tetragonal W3GeSi2 (space group #123)
functional: DFT-r2SCAN
formation enthalpy: 0.3 eV/atom

hexagonal Ba3NAs (space group #194)
functional: DFT-r2SCAN
calculated band-gap energy: 1.1 eV

tetragonal TaRuAu (space group #107)
functional: vdW-DF-C09
calculated band-gap energy: 0.0 eV

orthorhombic RbLiI2 (space group #71)
functional: DFT-r2SCAN
formation enthalpy: -1.7 eV/atom

hexagonal Sc2N (space group #186), ε_biax = +2.4% in the (11-20) plane
functional: DFT-r2SCAN
min. optical phonon freq. at Γ (imag. as negative): 49.58 cm^-1

MoWN2 (space group P-6m2), on the lattice of ZrWN2
functional: DFT-r2SCAN
near-Fermi-level density of states (DOS, window half-width ≈ 0.2 eV): 0.773 states/eV per atom
⟨vF⟩: 4.199 10⁵ m/s

rhombohedral Ba2MgB2O6 (space group #166)
functional: PET-OMAD-S (machine-learned potential)
atomic volume: 12 Å³ per atom
measured: volume = 12.38 Å³/atom (diffraction)

orthorhombic BaMg2O3 (space group #71)
functional: DFT-PBEsol
remark: without LO-TO splitting
highest optical phonon frequency at Γ: 518 cm^-1

rhombohedral Rb3K2AgBiSb (space group #160)
functional: revPBE0
bulk modulus K: 13 GPa

MgCdHg3S5 (space group R3m)
functional: DFT-r2SCAN
calculated minimum vertical band gap: 0.535 eV

orthorhombic Hf2CoP (space group #38)
functional: DFT-PBEsol
remark: without LO-TO splitting
highest optical phonon frequency at Γ: 372 cm^-1

TiCuAl2 (space group P4/mmm)
functional: RPA@r2SCAN
formation enthalpy: -0.4 eV/atom

rhombohedral AlSnS2 (space group #166)
functional: DFT-HSE06
near-Fermi-level density of states (DOS, window half-width ≈ 0.2 eV): 0.147 states/eV per atom

orthorhombic SrAl2O4 (space group #40)
functional: DFT-HSE06
remark: doubtful
direction-averaged hole mass mh (harmonic mean): 1.893 mₑ

triclinic Na3InI2Cl4 (space group #2), ε_biax = +2% in the (001) plane
functional: DFT-r2SCAN
remark: without LO-TO splitting
highest optical phonon frequency at Γ: 220 cm^-1

monoclinic Au5Ag (space group #10)
functional: PBEsol+D3(BJ)
near-Fermi-level density of states (DOS, window half-width ≈ 0.4 eV): 0.296 states/eV per atom

monoclinic CdTa2O6 (space group #12)
functional: SevenNet-l3i5 (machine-learned potential)
min. optical phonon freq. at Γ (imag. as negative): 79.79 cm^-1

α-SnS, ε_biax = +1% in the (100) plane
functional: DFT-PBEsol
remark: doubtful: it relaxed to a cell whose proportions differ from the given one's by over 8%; without LO-TO splitting
highest optical phonon frequency at Γ: 278 cm^-1

Zr4CuAg (space group P4/mmm)
functional: MACE-MPA-0 (machine-learned potential)
remark: without LO-TO splitting
highest optical phonon frequency at Γ: 187 cm^-1

rhombohedral CaGeO3 (space group #148)
functional: PBE0
calculated band-gap energy: 6.6 eV

monoclinic Ti2Mo2C3 (space group #12)
functional: DFT-PBEsol
near-Fermi-level density of states (DOS, window half-width ≈ 0.2 eV): 0.367 states/eV per atom
Voigt–Reuss–Hill shear modulus: 163.3 GPa
VRH Young's modulus: 400.8 GPa
polycrystalline Poisson's ratio ν (Hill average): 0.227
longitudinal wave speed cL in a polycrystal: 8.168 km s⁻¹
isotropic aggregate VS: 4.855 km s⁻¹

trigonal SrMgAg2Zn2 (space group #164)
functional: DFT-PBEsol
formation enthalpy: -0.2 eV/atom

rhombohedral CsCu2RhCl6 (space group #148), at a pressure of 6 GPa
functional: DFT-PBEsol
remark: without LO-TO splitting
highest optical phonon frequency at Γ: 351 cm^-1

monoclinic HfZr2WN4 (space group #10)
functional: PET-OMat-S (machine-learned potential)
remark: without LO-TO splitting
highest optical phonon frequency at Γ: 541 cm^-1

tetragonal Y2Ag3 (space group #139), at the lattice parameters of Sc2Ag3
functional: HISS
calculated band-gap energy: 0.0 eV

orthorhombic TiW3CN3 (space group #38)
functional: DFT-r2SCAN
electrical resistivity at 300 K: 27 micro-ohm cm

orthorhombic MgZnTh2N4 (space group #25)
functional: DFT-r2SCAN
remark: without LO-TO splitting
highest optical phonon frequency at Γ: 585 cm^-1

LiSrP (space group P63/mmc), on the lattice of LiBaP
functional: DFT (LDA)
calculated band-gap energy: 1.0 eV

monoclinic Hf3ZrO8 (space group #12)
functional: DFT (LDA)
calculated band-gap energy: 3.7 eV

trigonal In2GaTe2Se (space group #164), ε_biax = -1.5% in the (11-20) plane
functional: HSEsol
strain energy: 1.455 meV atom⁻¹
avg. in-plane stress (+ = tension): -0.612 GPa

orthorhombic Sc2O3 (space group #60)
functional: DFT-HSE06
calculated band-gap energy: 5.4 eV
measured: Sc2O3 (cubic, Ia-3): band gap = 6.0 eV

tetragonal MoIr2Ga (space group #123)
functional: DFT-HSE06
calculated band-gap energy: 0.0 eV